formula; symmetry; system; functional; calculated energy band gap [eV]; expt.
La5SnTe4; I4/m, no. 87; -; HSE; 0.00; -
HfZr3Se4H8; R3m; -; evGW0@r2SCAN; 1.25; -
ordered AgTe0.5SSe0.5(010) slab; Cmc21, no. 36; t_film = 8.4 Å; HSE; 2.23; -
TaVMo2S6Se2; Pm, no. 6; -; HSE06+D3(BJ); 0.00; -
NaLi2Au3C6; R32, no. 155; -; sX-LDA; 2.28; -
YPtZnAl2; I4mm; -; r2SCAN+SOC; 0.00; -
Ag7AuAlGeSb; Cm; -; HSE12s; 0.00; -
BaZnCdGa2; C2, no. 5; -; HSEsol; 0.00; -
Rb2Cu2ZrS4; C2/m; -; GGA-PBEsol; 0.00; -
FrKCl2(11-20) slab; R-3m, no. 166; t_film = 9.3 Å; r²SCAN; 4.74; -
germanium phosphide; R3m, no. 160; -; PBEsol+D3; 0.00; GeP (C2/m): band gap = 0.9 eV
Ti4TaAl5(110) slab; P4/mmm, no. 123; t_film = 7.9 Å; HISS; 0.00; -